Simulation summary

We ran LDA on In2BiS [R-3m] (remark: doubtful) and found that its average electron speed at the Fermi level is 7.860 10⁵ m/s. When Cu3Au-type PtCu3 (-1% (110) biaxial strain) is calculated with TM (remark: doubtful), the average electron speed at the Fermi level is 5.127 10⁵ m/s. When IrCo3 [Pm-3m] (with the lattice vectors of IrPd3) is calculated with WC, the average electron speed at the Fermi level is 2.458 10⁵ m/s, the spin polarization near E_F is -63.49 % and the largest local magnetic moment (spin contribution) is 2.027 μB. When Hf2GaC [R3m] (under an applied pressure of 2 GPa) is calculated with r2SCAN+SOC, the average electron speed at the Fermi level is 6.356 10⁵ m/s. When CaNiO2 [P4/mmm] (under an applied pressure of 8 GPa) is calculated with r2SCAN (remark: doubtful: the run may have ended in a false, metastable or unconverged electronic or spin state), the average electron speed at the Fermi level is 2.323 10⁵ m/s, the spin polarization near E_F is -60.94 % and the largest local magnetic moment (spin contribution) is 0.336 μB. We ran rMS-RPBEl on ScPt2Zn [P4/mmm] (remark: doubtful) and found that its average electron speed at the Fermi level is 7.616 10⁵ m/s. We ran LAK on TaRh [Cmmm] and found that its average electron speed at the Fermi level is 4.652 10⁵ m/s. When NbAu2 [P6/mmm] (+2% (0001) biaxial strain) is calculated with r2SCAN (remark: doubtful), the average electron speed at the Fermi level is 5.783 10⁵ m/s. When CaPt2Al [P4/mmm] is calculated with HSE06 (remark: doubtful), the average electron speed at the Fermi level is 5.865 10⁵ m/s. We ran WC on Au2InSn [P4/mmm] (on the lattice of Au2AgSn) (remark: doubtful) and found that its average electron speed at the Fermi level is 8.942 10⁵ m/s. When L12-ordered Au3Cu is calculated with r2SCAN, the average electron speed at the Fermi level is 8.970 10⁵ m/s. We ran LDA on CsCl-type IrAl (+1.5% [001] uniaxial strain) (remark: doubtful) and found that its average electron speed at the Fermi level is 4.133 10⁵ m/s. We ran LDA (VWN) on ZrZnPbAl [Pmmm] (-0.8% (001) biaxial strain) (remark: doubtful) and found that its average electron speed at the Fermi level is 5.738 10⁵ m/s. When unstrained CoNi3 (alloy, Fm-3m) is measured, the ordered moment is 1.9 μB (for Co, neutron diffuse scattering). When CoNi3 [P-6m2] (+1% (0001) biaxial strain) is calculated with LDA, the average electron speed at the Fermi level is 2.431 10⁵ m/s, the spin polarization near E_F is -76.20 %, the largest local magnetic moment (spin contribution) is 1.644 μB, the strain energy is 3.312 meV per atom and the average of the two in-plane principal stresses (tension taken as positive) is 4.814 GPa. We ran HSE06 on TiMo [Fd-3m] (remark: doubtful) and found that its average electron speed at the Fermi level is 4.833 10⁵ m/s. We ran LAK on Ru2CuAl [P2/m] (remark: doubtful) and found that its average electron speed at the Fermi level is 3.043 10⁵ m/s.